Task: estimate the r2SCANh result for In₁₆Ga₁₅Si₂P₃₁ (Pm).
Answer: calculated VBM–CBM gap 0.65 eV

Q: What does r2SCAN+U+rVV10 give for Ca2Ni3O8 (P4332)?
A: The calculated VBM–CBM gap is 1.81 eV.

Q: What does r2SCAN+rVV10 give for KScTeSe (R3m)?
A: The calculated VBM–CBM gap is 1.14 eV.

Q: What does HSE06 give for ThZnAsN (R-3m)?
A: The calculated VBM–CBM gap is 1.39 eV.

Q: What does LDA give for BaZn₃Ga₂ (Cmcm)?
A: The calculated VBM–CBM gap is 0.00 eV.

Task: estimate the HSE06 result for Hg2CdZnSe4 (I-42m).
Answer: calculated VBM–CBM gap 0.73 eV

When Cd0.75Zn0.25O (alloy, Fm-3m) is measured, the optical gap is 2.8 eV.
Task: estimate the HSE06 result for ordered Cd₀.₇₅Zn₀.₂₅O (Pmn2₁).
Answer: calculated VBM–CBM gap 0.78 eV

Q: What does r2SCAN give for Hf₁₀Ga₇ (P3̄1m)?
A: The calculated VBM–CBM gap is 0.00 eV.

Task: estimate the HSE06 result for Cu₃Be₂B₃Te₈ (P4̄).
Answer: calculated VBM–CBM gap 1.77 eV

Task: estimate the HSE06 result for KBa₂BiI₂ (P3̄m1).
Answer: calculated VBM–CBM gap 1.67 eV

Q: What does r2SCAN give for La2Ni3Ge5 (Ibam)?
A: The calculated VBM–CBM gap is 0.00 eV.

Q: What does r2SCAN give for Ba₃PdNb₂O₉ (P3̄m1)?
A: The calculated VBM–CBM gap is 1.65 eV.

Task: estimate the HSE06 result for Cs₂Pd₃Se₄ (Fmmm).
Answer: calculated VBM–CBM gap 1.83 eV

Experimentally, GeSe2 (P21/c) has a band gap of 2.5 eV (crystalline).
Q: What does HSE06+D3 give for β-GeSe2 (P21/c)?
A: The calculated VBM–CBM gap is 2.42 eV.

Q: What does HSE06 give for V₄Re₂Si₄O₂₅ (P1̄)?
A: The calculated VBM–CBM gap is 5.08 eV.

Q: What does r2SCAN give for AgCr2F7 (P-1)?
A: The calculated VBM–CBM gap is 1.27 eV.

Task: estimate the PBEsol result for Ta₃CrC₄ (Pm3̄m).
Answer: calculated VBM–CBM gap 0.00 eV

Measurements on RbCuZrS3 (Cmcm) find a band gap of 1.44 eV (diffuse reflectance).
Task: estimate the r2SCAN result for RbCuZrS₃ (Cmcm).
Answer: calculated VBM–CBM gap 0.85 eV

Q: What does HSE06 give for Sr₃GaN₃ (P2₁/c)?
A: The calculated VBM–CBM gap is 2.75 eV.

Q: What does HSE06 give for SrMnTeO₆ (P312)?
A: The calculated VBM–CBM gap is 4.31 eV.

Task: estimate the r2SCAN result for ZnBe₂O₃ (Cmc2₁).
Answer: calculated VBM–CBM gap 4.52 eV

Q: What does HSE06 give for Ti3B4O6N4 (P312)?
A: The calculated VBM–CBM gap is 1.58 eV.

In experiments on CaSb2O6 (P-31m), the band gap is 5.0 eV (powder, optical).
Q: What does HSE06 give for PbSb2O6-type CaSb2O6 (P-31m)?
A: The calculated VBM–CBM gap is 4.78 eV.

Q: What does r2SCAN give for CuMn₁₄Se₁₄At (I4̄)?
A: The calculated VBM–CBM gap is 1.65 eV.